Computed values

1. Ba3MoSe6 [C2/m, no. 12]: r2SCAN meta-GGA theoretical band gap 0.00 eV
2. C6H16Al2Cl4N2 [P-1]: TASK theoretical band gap 7.87 eV
3. Sb4Te4Se3S [P1, no. 1]: HSE12s theoretical band gap 0.00 eV
4. CuInS2 [P1]: WC theoretical band gap 0.00 eV; vs measured: CuInS2 (phase not stated): band gap 1.45 eV (photocathode material)
5. InGaN2 [Pmc21, no. 26]: PBE0 theoretical band gap 2.14 eV; vs measured: In0.5Ga0.5N (alloy, wurtzite, P63mc): band gap 1.75 eV (film, 295 K, optical absorption)
6. Hf4ZrRh [P4/mmm, no. 123]: r2SCAN-L theoretical band gap 0.00 eV
7. Bi2TeO6 [Cmce, no. 64]: HSE06 hybrid DFT theoretical band gap 2.79 eV
8. Ta5Ga2C3 [R-3m, no. 166]: MS-PBEl theoretical band gap 0.00 eV
9. In6GaN7 [R3]: r2SCAN meta-GGA (remark: doubtful: the gap is so narrow that the bands may be crossed or inverted) theoretical band gap 0.10 eV
10. MoSiGe [P3212, no. 153], -1.5% biaxial strain in the (11-20) plane: WC theoretical band gap 0.00 eV
11. Cu3NO3Se [R3c, no. 161]: M06-2X theoretical band gap 4.97 eV
12. Sn2PbBi2 [I4/mmm, no. 139]: r2SCAN meta-GGA theoretical band gap 0.00 eV
13. SmMn2Ga2 [I4/mmm, no. 139]: HSE06 hybrid DFT (remark: not the ground state) theoretical band gap 0.00 eV
14. Pt2NiSi3 [R3m, no. 160], -1% biaxial strain in the (11-20) plane: HISS theoretical band gap 0.00 eV
15. PbLaN [P4/nmm, no. 129]: DFT-LDA theoretical band gap 0.00 eV
16. C10H10O4S2 [P-1, no. 2], at 6 GPa: SCAN theoretical band gap 2.77 eV
17. Nb2Ru5Ni [Pmmm, no. 47]: r2SCAN meta-GGA theoretical band gap 0.00 eV
18. A15 Ti3Ir, +2% uniaxial strain along [001]: r2SCAN+SOC theoretical band gap 0.00 eV; vs measured: unstrained Ti3Ir (A15, Pm-3n): band gap 0 eV (a metal, no gap)
19. WCu7 [Fm-3m], on the lattice of WRh7: r2SCAN meta-GGA theoretical band gap 0.00 eV
20. AgZn2GaO4 [Aem2, no. 39]: r2SCAN meta-GGA theoretical band gap 0.44 eV
21. C9Fe3O9Te2 [P-1]: HSE06 hybrid DFT theoretical band gap 2.54 eV
22. Lu2PN2 [I4/mmm]: DFT (PBEsol) theoretical band gap 0.00 eV
23. Co6GaAl5 [Cmmm, no. 65]: HISS theoretical band gap 0.00 eV
24. NbMoWReSe8 [Pmm2, no. 25], +1.5% biaxial strain in the (010) plane: TM theoretical band gap 0.00 eV